formula & space group & case & method & remark & result & observed \\
\hline
gahnite (zinc aluminate) & - & - & r²SCAN & - & α_V/3 at 300 K 5.7 ppm/K; average linear CTE (300–1000 K) 7.7 ppm/K; mean linear CTE at 300 K (full QHA) 5.8 ppm/K; thermodynamic Gruneisen parameter (300 K) 1.20; (∂P/∂T)_V at 300 K 3.5 MPa/K; ZPE-induced relative change in equilibrium volume 0.89 % of volume & linear thermal expansion coefficient = 8.72 10⁻⁶/K (spinel), Grüneisen parameter = 1.39 (spinel, powder, X-ray diffraction) \\
RbScSe2O6 & P6_3mc & hole transport & r2SCAN+SOC & - & Seebeck coefficient α for a doping density of 1e+18/cm³ at 300 K 688 μV/K; Seebeck coefficient α for a doping density of 1e+19/cm³ at 300 K 490 μV/K; Seebeck coefficient α for a doping density of 1e+20/cm³ at 300 K 292 μV/K; Seebeck coefficient α for a doping density of 1e+21/cm³ at 300 K 94 μV/K & - \\
Cr3BO6 & Pnma & - & r2SCAN+U and HSE06 & - & wavenumber ν̃ of the most intense IR line 1013 cm⁻¹; IR intensity of the most intense mode 1250 km/mol; sum of infrared (IR) band intensities 8126 km/mol; ω_LO,max 1110 cm⁻¹ & - \\
LiBeN & P21/c & - & r²SCAN & - & ε_s 8.9 & - \\
V3B4 & Immm & 300 K & r²SCAN & - & median phonon mean free path for heat conduction 330 nm; κ-weighted median phonon speed 6.0 km s⁻¹; median phonon lifetime (heat-carrying modes) 51 ps & - \\
Sc2BaF8 & C2/m & 300 K & r²SCAN & - & a-axis κ_ph within one 100 nm crystallite 2.9 W/mK; lattice contribution to the thermal conductivity along b within one grain of size 100 nm 2.3 W/mK; κ_L ∥ c (within one 100 nm grain) 3.1 W/mK & - \\
SrCaMgP2 & Cmc21 & - & r2SCAN+rVV10 & - & phonon free energy F_ph(50 K) 37 meV per atom; phonon free energy F_ph(100 K) 34 meV per atom; phonon free energy F_ph(200 K) 19 meV per atom; phonon free energy F_ph(298 K) -7 meV per atom; phonon free energy F_ph(600 K) -127 meV per atom; phonon free energy F_ph(1000 K) -346 meV per atom & - \\
KNdS2O8 & P-1 & - & r²SCAN & - & ω_LO,max 1260 cm⁻¹ & - \\
Cu6SnWSe8 & F-43m & - & r²SCAN & - & slope of ω(P) for the highest-energy phonon 0.6 cm-1/GPa; −d ln ω_max/d ln V 0.11; minimum Grüneisen coefficient of vibrational modes with wavenumbers of at least 50 cm-1 -1.0; B_0 53 GPa & - \\
NbNaSe2 & P6_3/mmc & 600 K & r²SCAN & - & median heat-carrier speed in the most thermally conductive direction 2.0 km s⁻¹; median τ of heat-carrying phonons along the κ_max direction 6.2 ps & - \\
BiDyBa2O6 & Fm-3m & - & r²SCAN & - & E_f -2.68 eV atom⁻¹ & - \\
Ba2GeSe2S2 & P21/m & - & r2SCAN+rVV10 & - & E_f -1.69 eV atom⁻¹ & - \\
calcium fluorovanadate & P-1 & - & r²SCAN & - & average volume per atom 13.4 Å3/atom & volume = 13.58 Å³/atom (diffraction) \\
Ge2TeSe & R3m & 300 K & r2SCAN+rVV10 & - & median heat-carrier speed in the most thermally conductive direction 1.3 km s⁻¹; median τ of heat-carrying phonons along the κ_max direction 8.7 ps & - \\
CuYBaTe3 & Cmcm & 300 K & r2SCAN+rVV10 & - & phonon frequency below which 50% of the heat is carried for a grain size of 100 nm 43 cm⁻¹; phonon frequency below which 90% of the heat is carried for a grain size of 100 nm 107 cm⁻¹ & - \\
In2ZnSe3S & P1 & CB electrons & HSE06+SOC & - & Seebeck coefficient α for a doping density of 1e+18/cm³ at 900 K -416 μV/K; Seebeck coefficient α for a doping density of 1e+19/cm³ at 900 K -226 μV/K; Seebeck coefficient α for a doping density of 1e+20/cm³ at 900 K -82 μV/K & - \\
ZnCu2SiTe2Se2 & C2 & 300 K & r²SCAN & - & a-axis κ_ph within one 100 nm crystallite 2.5 W/mK; lattice contribution to the thermal conductivity along b within one grain of size 100 nm 2.9 W/mK; κ_L ∥ c (within one 100 nm grain) 2.9 W/mK & - \\
Al2Se2S & C2/m & - & r2SCAN+rVV10 & - & constant-volume specific heat capacity at 298 K 0.455 kJ/(kg K) & - \\
La2GeWO8 & I-4 & hole transport & HSE06+SOC & - & maximum power factor per unit relaxation time (PF/τ) at 300 K 18 ×10¹⁰ W/(m K² s); maximum power factor per unit relaxation time (PF/τ) at 600 K 20 ×10¹⁰ W/(m K² s); maximum power factor per unit relaxation time (PF/τ) at 900 K 19 ×10¹⁰ W/(m K² s) & - \\
benitoite-type TlGe3TaO9 & - & - & r²SCAN & - & ω_LO,max 930 cm⁻¹ & - \\
half-Heusler SnNiTh & - & - & r²SCAN & - & ω_LO,max 160 cm⁻¹ & - \\
trirutile cobalt tantalate & - & - & r2SCAN+U & - & percent expansion of the a axis for 1% volume expansion 0.39; percentage change in lattice constant c for a volume change of 1% 0.23 & - \\
CsLuS2 & P63/mmc & - & r2SCAN+rVV10 & - & mean on-site force constant Φ_ii of Cs 43 N/m; mean on-site force constant Φ_ii of Lu 134 N/m; mean on-site force constant Φ_ii of S 102 N/m & - \\
HfBaN2 & P4/nmm & - & r²SCAN & - & root mean square atomic displacement (Ba, ∥ c, 298 K) 0.091 Å; root-mean-square displacement of barium perpendicular to the c axis at 298 K 0.094 Å; root mean square atomic displacement (Hf, ∥ c, 298 K) 0.063 Å; root-mean-square displacement of hafnium perpendicular to the c axis at 298 K 0.059 Å; root mean square atomic displacement (N, ∥ c, 298 K) 0.093 Å; root-mean-square displacement of nitrogen perpendicular to the c axis at 298 K 0.090 Å & - \\
RuBiBaO6 & P312 & 300 K & r²SCAN & - & phonon frequency below which 50% of the heat is carried for a grain size of 100 nm 56 cm⁻¹; phonon frequency below which 90% of the heat is carried for a grain size of 100 nm 179 cm⁻¹ & - \\
SrBaS2 & R-3m & 300 K & r2SCAN+rVV10 & - & κ_lat (a axis) 6.0 W/mK; κ_ph ∥ b 6.0 W/mK; c-axis lattice thermal conductivity 6.2 W/mK & - \\
potassium arsenite & Pbcm & - & r²SCAN & - & ε_s 6.6 & - \\
SrBiO3 & R3 & - & r²SCAN & - & constant-volume specific heat capacity at 298 K 0.309 kJ/(kg K) & - \\
InNaK2As2 & Ibam & hole transport & HSE06+SOC & - & Seebeck coefficient α for a doping density of 1e+18/cm³ at 600 K 640 μV/K; Seebeck coefficient α for a doping density of 1e+19/cm³ at 600 K 442 μV/K; Seebeck coefficient α for a doping density of 1e+20/cm³ at 600 K 249 μV/K; Seebeck coefficient α for a doping density of 1e+21/cm³ at 600 K 92 μV/K & - \\
K6MnSe4 & P63mc & - & r2SCAN+rVV10 & - & phonon free energy F_ph(50 K) 20 meV per atom; phonon free energy F_ph(100 K) 14 meV per atom; phonon free energy F_ph(200 K) -12 meV per atom; phonon free energy F_ph(298 K) -51 meV per atom; phonon free energy F_ph(600 K) -212 meV per atom; phonon free energy F_ph(1000 K) -486 meV per atom & - \\
SnAg2SiS4 & Pmn2_1 & - & r²SCAN & signs depend on the cell's orientation & ionic contribution to the Pockels coefficient r51 3.83 pm/V; ionic contribution to the Pockels coefficient r13 0.90 pm/V; ionic contribution to the Pockels coefficient r42 0.88 pm/V; ionic contribution to the Pockels coefficient r23 0.17 pm/V; ionic contribution to the Pockels coefficient r33 1.61 pm/V & - \\
Ag2GeS3 & Imm2 & electrons & r2SCAN+SOC & The undoped crystal's own electrons and holes change the coefficient by 10 μV/K or more up to 10¹⁸ per cm³ at 300 K, up to 10¹⁹ at 600 K and up to 10¹⁹ at 900 K, and the second set's often at heavier doping and lower temperature too. Those values hang on the gap, and on giving electrons and holes the same relaxation time. r2SCAN usually makes a gap too narrow. HSE06 gives these bands a gap of 0.80 eV & Seebeck coefficient α for a doping density of 1e+18/cm³ at 900 K -115 μV/K; Seebeck coefficient α for a doping density of 1e+19/cm³ at 900 K -140 μV/K; Seebeck coefficient α for a doping density of 1e+20/cm³ at 900 K -170 μV/K & - \\